silver indium telluride (space group No. 4)
functional: DFT-PBEsol
volume per atom: 33.2 Å³/atom
expt.: AgInTe2 (I-42d): volume = 33.02 Å³/atom (diffraction)

bcc indium
functional: DFT-PBEsol
volume per atom: 25.8 Å³/atom
expt.: In (I4/mmm): volume = 26.14 Å³/atom (diffraction)